r2SCAN+rVV10 run on RbKPdP2 (Cmcm) finished: formation energy per atom = -0.64 eV per atom
r2SCAN+U run on Cu4Ti3O8 (R-3m) finished: total magnetic moment per atom = 0.00 Bohr magnetons per atom
r2SCAN meta-GGA run on Nb3Ge (niobium-germanium) (P42/n), (110)-oriented surface finished: surface energy = 1.89 J/m2
r2SCAN meta-GGA run on Pb2ScNbO6 (Pa-3) finished: calculated Eg^dir = 3.00 eV; vs observed: Pb2ScNbO6 (alloy, Pm-3m): band gap 3.2 eV (optical absorption edge)
HSE06+D3 run on NiPtS2Br2 (P-3m1), temperature: 300 finished: Γ_4ph/Γ_total of heat-carrying modes (300 K, BTE, HSE06) = 8.7 %, thermal-conductivity-weighted median phonon mean free path at 300 K from HSE06 BTE calculations = 105.6 nm
r2SCAN+rVV10 run on CuBe2AlTe4 (I-4), (110)-oriented surface (remark: may be polar) finished: surface energy = 0.61 J/m2
r2SCAN meta-GGA run on Cs2SnO3 (cesium stannate) (Cmcm), temperature: 300 finished: max. principal κL (300 K, BTE, r2SCAN) = 2.28 W/m·K, average LTC at 300 K excluding isotope scattering, from r2SCAN Boltzmann transport calculations = 1.24 W/m·K, proportion of heat-carrying phonon scattering due to four-phonon interactions in an r2SCAN BTE calculation at 300 K = 30.0 %, phonon mean free path at 50% cumulative lattice thermal conductivity at 300 K (BTE, r2SCAN) = 2.2 nm, κph,a (300 K, r2SCAN BTE) = 0.61 W/m·K, r2SCAN lattice thermal conductivity κL in the b direction at 300 K from the phonon Boltzmann equation = 0.80 W/m·K
r2SCAN meta-GGA run on Au7InGa3Rh3O14 (R3) finished: bulk modulus = 175 GPa
AMSET (on r2SCAN's bands) run on ZrGeO4 (Cmmm), wavelength: 193, thickness: 1200, diameter: 40, bias: 3, gap: HSE06, bands: semilocal finished: electron drift mobility in the photodiode = 177.1 cm² V⁻¹ s⁻¹, photodiode hole mobility μh = 20.6 cm² V⁻¹ s⁻¹
r2SCAN, Reuss's bound at 300 K run on calcite-type scandium borate finished: bulk modulus in the Reuss approximation at T = 300 K from the r2SCAN meta-GGA = 164.4 GPa; vs observed: bulk modulus 166 GPa (synchrotron powder XRD in a diamond anvil cell at room temperature)
Boltzmann equation in r2SCAN run on ordered Hg0.5Zn0.5BeS2 (I-42m), temperature: 300 finished: κl,avg (300 K, phonon BTE, r2SCAN) = 6.39 W/m·K, mean phonon Γ/ω (r2SCAN, 300 K) = 1.7 %, coherence fraction κC/(κP + κC) at 300 K from r2SCAN BTE calculations = 2.73 %
r2SCAN meta-GGA run on Sr2YbMgSi2O8 (P21/c) finished: total magnetic moment per atom = 0.00 Bohr magnetons per atom